La2NiAlO6 (No. 123) by MACE-MPA-0 (machine-learned potential) -> Hill shear modulus 101.8 GPa, aggregate Young's modulus Y (VRH) 257.5 GPa, elastic stiffness coefficient c11 310.0 GPa, elastic stiffness coefficient c12 121.6 GPa, elastic stiffness coefficient c13 128.0 GPa, elastic stiffness coefficient c33 270.4 GPa
Rb2Al2SO3 (No. 166) by SevenNet-0 (machine-learned potential) -> Hill shear modulus 28.16 GPa, aggregate Young's modulus Y (VRH) 73.55 GPa, elastic stiffness coefficient c11 140.6 GPa, elastic stiffness coefficient c12 56.95 GPa, elastic stiffness coefficient c13 24.98 GPa, elastic stiffness coefficient c33 94.32 GPa
Nb2SC (Imm2) by SevenNet-0 (machine-learned potential) -> Hill shear modulus 73.32 GPa, aggregate Young's modulus Y (VRH) 195.8 GPa, Poisson's ratio νH in the Hill approximation 0.335, speed of sound (longitudinal, polycrystalline) 6.626 km/s, speed of sound (shear waves, polycrystal) 3.301 km/s, Debye temperature (elastic) 455.5 K
In2GaSb3 (I-4m2) by PET-MAD-S 1.6 (machine-learned potential) -> Hill shear modulus 24.01 GPa, aggregate Young's modulus Y (VRH) 60.93 GPa, elastic stiffness coefficient c11 80.06 GPa, elastic stiffness coefficient c12 17.92 GPa, elastic stiffness coefficient c13 33.46 GPa, elastic stiffness coefficient c33 65.26 GPa
wurtzite InN (P63mc) by GFN1-xTB (tight binding) -> Hill shear modulus 28.53 GPa, aggregate Young's modulus Y (VRH) 76.16 GPa, elastic stiffness coefficient c11 118.7 GPa, elastic stiffness coefficient c12 57.04 GPa, elastic stiffness coefficient c13 52.34 GPa, elastic stiffness coefficient c33 131.1 GPa; vs experimental value: C12 = 104 GPa (wurtzite, 300 K); InN (P63mc): C11 = 225 GPa (film, grazing-incidence inelastic x-ray scattering), C13 = 108 GPa (film, grazing-incidence inelastic x-ray scattering), C33 = 265 GPa (film, grazing-incidence inelastic x-ray scattering)
CdTe by LDA -> Hill shear modulus 13.25 GPa, aggregate Young's modulus Y (VRH) 36.62 GPa, elastic stiffness coefficient c11 62.30 GPa, elastic stiffness coefficient c12 46.71 GPa, elastic stiffness coefficient c44 18.90 GPa; vs experimental value: shear modulus = 14.2 GPa, Young's modulus = 37 GPa (zincblende), C11 = 53.51 GPa (zincblende, 298 K), C12 = 36.7 GPa (cubic), C44 = 19.9 GPa (cubic, single crystal)
LiCuPbN2 (No. 115) by PBE -> Hill shear modulus 36.31 GPa, aggregate Young's modulus Y (VRH) 95.50 GPa, elastic stiffness coefficient c11 150.9 GPa, elastic stiffness coefficient c12 91.37 GPa, elastic stiffness coefficient c13 45.52 GPa, elastic stiffness coefficient c33 124.9 GPa
Co3TeO6 (R-3) by CHGNet 0.3.0 (machine-learned potential) (remark: doubtful: it relaxed to a cell whose proportions differ from the given one's by over 8%) -> Hill shear modulus 17.43 GPa, aggregate Young's modulus Y (VRH) 48.43 GPa, elastic stiffness coefficient c11 104.8 GPa, elastic stiffness coefficient c12 62.71 GPa, elastic stiffness coefficient c13 55.22 GPa, elastic stiffness coefficient c33 99.25 GPa